First-principles data

- CsLiO (space group R-3m): HSE06+D3 calculated least direct gap 3.65 eV, density 4.77 g/cm³, energy above competing phases 168 meV/atom
- Lu5In2Te8 (space group P2/m): r²SCAN+rVV10 net magnetic moment 0.00 μB/atom
- HgNbO3 (space group #2): HSE06 calculated least direct gap 3.61 eV
- sphalerite ZnTe (1 1 0) surface: r²SCAN+rVV10 semilocal ionisation energy 5.36 eV, semilocal electron affinity 3.53 eV; vs expt.: ionisation energy 5.76 eV ((110) face); ZnTe (zincblende, F-43m): electron affinity 3.53 eV
- Ca2TeCl2 (space group P-3m1): r²SCAN+rVV10 volume 27.7 Å³/atom
- Sr2HgBr6 (space group R-3): rev-vdW-DF2 volume 34.0 Å³/atom
- Cs8S11 (space group #6): HSE06 calculated least direct gap 2.30 eV
- fluorine on the Si(111) surface strained by +1.2%: VASP (PBE) (remark: counted from the hydrogen-terminated face) added surface stress -0.384 N/m
- magnesium-doped CuScO2 with a dopant concentration of 10^20.7 cm⁻³, grown at 1100 °C and a hydrogen partial pressure of 10^0 bar with anion and copper shares of 0.5 and 1 respectively: VASP (PBEsol with hybrid band edges) (remark: hydrogen from H2 or its compound with the anion, whichever gives it the lower chemical potential) log10 of the holes per cm³ 19.45, log10 of the solubility per cm³ 20.64, supersaturation 0.0304 eV
- F-terminated Si-face 3C-SiC(111) under −0.5% strain: PBEsol (remark: counted from the hydrogen-terminated face) added surface stress -0.0654 N/m
- Pr2ScPt2 (space group #12): r2SCAN volume 24.9 Å³/atom
- Na2Eu2Ir (space group #164): r²SCAN+rVV10 (remark: the magnetic order is undecided) largest atomic moment 6.69 μB, magnetisation 0.00 T, size of the spin polarisation at Fermi level 0.0 %, lead of parallel spins over the best other order -3 meV per magnetic atom
- TlSbTe2 (space group #166): r²SCAN+rVV10 energy of the cheapest swap of two unlike atoms 0.96 eV
- CsBeBN2 (0 0 1) surface (space group #69): r²SCAN+rVV10 surface energy 0.47 J/m2
- NaAs4O6Cl (space group #160): vdW-DF3-opt2 density 3.61 g/cm³, energy above competing phases 42 meV/atom
- NV⁻ in 3C-SiC with side Sn and back Sn+Sn at (+2, +2, −1)% strain: r²SCAN hyperfine tensor dipolar coupling b of ¹³C at C1 17.6 MHz
- CuI:S (10% CuBr, [S] = 10^15 cm⁻³, growth temperature 200 °C, anion share 0.68): VASP (PBEsol with hybrid band edges) log10 of the holes per cm³ 18.38, acceptor level 0.354 eV, log10 of the compensating charge per cm³ 16.75, log10 of the solubility per cm³ 16.55, supersaturation -0.0733 eV
- Heusler ScNi2In: r2SCAN volume 15.1 Å³/atom
- Tb2W2Ge2C (space group #12): PBEsol volume 17.8 Å³/atom
- Te2SO7 (space group Pmn21): r²SCAN+D4 net magnetic moment 0.00 μB/atom
- As2O3 (space group #220): DD-r²SCANH with spin-orbit coupling excess of the least direct gap over the band gap by DD-r2SCANH 0.00 eV
- MgSiO3 (space group P-1): r2SCAN calculated band gap 5.40 eV; vs expt.: MgSiO3 (enstatite, Pbca): band gap 8.8 eV (300 K, normal-incidence specular reflectance)
- SnBr2F2 (space group #139): rev-vdW-DF2 volume 26.4 Å³/atom
- Al4Te3S3 (space group #8): HSE06 calculated least direct gap 3.25 eV
- H|Si5|Cl at −0.2% strain with 18×10¹² holes per cm²: r2SCAN gate voltage -1.69 V, capacitance-equivalent thickness 1.81 nm
- ScNiC2 (0 0 1) surface (space group #129): learned potential, on a structure that it relaxed and DFT didn't adsorption energy of N by a learned potential, which relaxed the structure 0.02 eV, adsorption energy of O by a learned potential, which relaxed the structure -0.18 eV, adsorption energy of N less that of O by a learned potential, which relaxed the structure 0.20 eV
- ThAl2Si2 (space group #123): r2SCAN density 6.13 g/cm³, energy above competing phases 22 meV/atom, cohesive energy 4.85 eV/atom, states at Fermi level 0.54 per eV per atom
- HfZrBi (space group #129): r²SCAN+rVV10 density 10.94 g/cm³, cohesive energy 5.23 eV/atom, states at Fermi level 0.797 per eV per atom
- Mg3(BO3)F3 (space group P63/m): r2SCAN formation energy -3.34 eV/atom
- BaPt (space group #63): r2SCAN formation energy -0.85 eV/atom
- LiBeN (space group #166): r2SCAN formation energy -0.97 eV/atom
- ZnTaF7 (space group #74): r2SCAN volume 16.4 Å³/atom